Computed values

formula  space group  system  experimental value  method  remark  bulk modulus K [GPa]
NiSO4·H2O  C2/c  -  bulk modulus 60 GPa (monoclinic kieserite type (alpha), high-pressure crystallography)  optB88-vdW, Reuss's bound, as under hydrostatic pressure  -  66
rock salt titanium mononitride  Fm$\bar{3}$m  -  bulk modulus 292 GPa  r²SCAN, Reuss's bound at 300 K  -  284
wurtzite beryllia  P6$_3$mc  -  bulk modulus 220 GPa (room temperature or extrapolated to static limit)  vdW-DF-cx  -  207
fcc strontium  -  -  bulk modulus 12.2 GPa (compressibility)  PBE0  -  11
rock salt NaCl  -  r2SCAN-optimized structure  bulk modulus 24 GPa (300 K)  RPA  on PBEsol's orbitals, and not r²SCAN's  27
LuLF  I4$_1$/a  -  bulk modulus 85 GPa (tetragonal I4_1/a, Birch-Murnaghan fit to experimental P-V data)  BLYP  -  79
zinc blende indium(III) arsenide  -  at the r2SCAN+rVV10 geometry  bulk modulus 59.1 GPa (300 K)  AFQMC, under hydrostatic pressure  in a supercell of 8 atoms, carried to the infinite crystal by the RPA  66
hcp technetium  P6$_3$/mmc  -  bulk modulus 278 GPa (hcp, polycrystal, 298 K)  optB86b-vdW  -  313
rock salt zirconium mononitride  Fm$\bar{3}$m  -  bulk modulus 216 GPa (single crystal, from measured single-crystal elastic constants)  SCAN  -  264
hexagonal tungsten carbide  -  -  bulk modulus 439 GPa (hexagonal)  r2SCAN meta-GGA  -  407
rhombohedral arsenic  -  -  bulk modulus 63.1 GPa (298 K)  DFT-LDA  -  62
cubic spinel germanium(IV) nitride  -  -  bulk modulus 254 GPa (room-temperature compression curve)  HSE06+D3  -  273
orthorhombic lanthanum gallate  -  -  bulk modulus 165 GPa (second-order Birch-Murnaghan fit to published V-P data)  r²SCAN+rVV10, under hydrostatic pressure  -  184
C15 CaAl2  Fd-3m  -  bulk modulus 47 GPa  BLYP  -  48
V$_6$BaO$_{11}$  P6$_3$/mmc  -  -  DFT (PBEsol)  -  198
C15 ZrFe2  Fd-3m  -  bulk modulus 148.2 GPa  DFT (PBEsol)  -  176